Q: What does HSE give for Ni$_2$Si$_3$SnSr$_2$ (Cm) (-1.5% axial strain in the [100] direction)?
A: The calculated VBM–CBM gap is 0.00 eV.

Task: estimate the OFR2 result for Ni2AuSn2 (P3m1).
Answer: calculated VBM–CBM gap 0.00 eV

Task: estimate the DSH result for C$_6$H$_{22}$Cl$_4$N$_2$Sn (P$\bar{1}$).
Answer: calculated VBM–CBM gap 7.70 eV

Task: estimate the HSE result for Bi2AlS4I (#12) (+2% biaxial strain parallel to (001), zero out-of-plane strain).
Answer: calculated VBM–CBM gap 2.09 eV

Measurements on unstrained P2Zn3 (tetragonal, P42/nmc) find a band gap of 1.5 eV (direct).
Task: estimate the revPBE0 result for tetragonal P$_2$Zn$_3$ (-3% biaxial strain parallel to (001)).
Answer: calculated VBM–CBM gap 1.69 eV

Task: estimate the r2SCAN+D3(BJ) result for Cu$_6$Ti$_5$W (Cmmm).
Answer: calculated VBM–CBM gap 0.00 eV

Q: What does HSE12 give for As$_2$PTe$_3$ (Cm)?
A: The calculated VBM–CBM gap is 0.00 eV.

Q: What does PBEsol+D3 give for Ca$_2$LuO$_6$Sb (C2/m)?
A: The calculated VBM–CBM gap is 3.64 eV.

Task: estimate the GGA-PBEsol result for chalcopyrite-type CuN$_2$P (-2.4% biaxial strain parallel to (001)).
Answer: calculated VBM–CBM gap 1.93 eV

Task: estimate the GGA-PBEsol result for Li$_8$Pd (I4/mmm).
Answer: calculated VBM–CBM gap 0.00 eV

Task: estimate the PBEsol+DMFT result for HfInV$_2$ (P4/mmm) (remark: not the ground state).
Answer: calculated VBM–CBM gap 0.00 eV

Q: What does r2SCAN-L give for AlCu$_2$GaY (I4mm) (P = 5 GPa)?
A: The calculated VBM–CBM gap is 0.00 eV.

Task: estimate the DD-RSH-CAM result for BaCa$_4$P$_2$Sb$_2$Sr (I4mm).
Answer: calculated VBM–CBM gap 2.35 eV

Q: What does N12-SX give for C$_2$ClNO (P$\bar{1}$)?
A: The calculated VBM–CBM gap is 5.12 eV.

Q: What does GLLB-SC give for HgPb$_2$S$_5$Sn$_2$ (Cm) (+0.5% biaxial strain parallel to (001))?
A: The calculated VBM–CBM gap is 1.21 eV.

Q: What does LDA give for LiSr2AuO4 (P4/mmm) (+2% biaxial strain in the (001) plane)?
A: The calculated VBM–CBM gap is 1.27 eV.

In the lab, AgAlS2 (I-42d) shows a band gap of 3.19 eV (single crystal, 300 K, thermoreflectance).
Task: estimate the DD-RSH-CAM result for chalcopyrite AgAlS$_2$.
Answer: calculated VBM–CBM gap 3.68 eV

Q: What does LDA give for HfZr3STe7 (P3m1) (at 3 GPa)?
A: The calculated VBM–CBM gap is 0.00 eV.

Q: What does PBE0 give for ordered Mo$_{0.25}$W$_{0.75}$Te$_2$ (Imm2) (+1% biaxial strain parallel to (010))?
A: The calculated VBM–CBM gap is 1.86 eV.

Q: What does HISS give for CaLa$_2$Mg$_3$Ni$_4$ (C222)?
A: The calculated VBM–CBM gap is 0.00 eV.

Task: estimate the GGA-PBEsol result for Al$_5$Co$_2$Cu$_4$In$_3$ (C2).
Answer: calculated VBM–CBM gap 0.00 eV

Experimentally, Bi2O3 (phase not stated) has a band gap of 2.8 eV (n-type).
Task: estimate the HSE06+D3 result for Bi$_2$O$_3$ (R3m) (remark: doubtful: two programs disagree under rVV10).
Answer: calculated VBM–CBM gap 3.32 eV

Experiment gives unstrained Ge2Mo (phase not stated) a band gap of 0 eV (metallic, no gap).
Task: estimate the GGA-PBEsol result for tetragonal Ge$_2$Mo (+1.6% [110] uniaxial strain, lateral dimensions fixed).
Answer: calculated VBM–CBM gap 0.00 eV

Task: estimate the HSE result for NbSb (P213).
Answer: calculated VBM–CBM gap 0.00 eV

Q: What does GGA-PBEsol give for Mo$_4$Ti$_5$ (P$\bar{3}$m1) (+2.4% biaxial strain parallel to (10$\bar{1}$0))?
A: The calculated VBM–CBM gap is 0.00 eV.

Q: What does r²SCAN give for Ag$_2$CuIn$_4$ (C2/m) (P = 1 GPa)?
A: The calculated VBM–CBM gap is 0.00 eV.

Q: What does HSE06+D3(BJ) give for C$_2$N$_2$O$_6$S$_2$ (C2/c) (P = 6 GPa)?
A: The calculated VBM–CBM gap is 5.27 eV.

Task: estimate the GW (G₀W₀@r2SCAN) result for C4H12Br4FeP (F-43m).
Answer: calculated VBM–CBM gap 4.53 eV

Q: What does HSE06+D3(BJ) give for Hf$_3$S$_4$SeTe (P3m1) (under biaxial strain of +1.6% in the (0001) plane, other dimensions fixed)?
A: The calculated VBM–CBM gap is 0.00 eV.

Q: What does SCAN give for scheelite LuNbO4 (I41/a)?
A: The calculated VBM–CBM gap is 4.29 eV.

Task: estimate the vdW-DF2 result for Br$_2$CdI$_4$InRb (C2) (under biaxial strain of +1.5% in the (001) plane, other dimensions fixed) (remark: doubtful: it relaxed to a cell whose proportions differ from the given one's by over 8%).
Answer: calculated VBM–CBM gap 1.18 eV

Task: estimate the HSE result for CdHg$_3$S$_2$Se$_2$ (R$\bar{3}$m).
Answer: calculated VBM–CBM gap 0.00 eV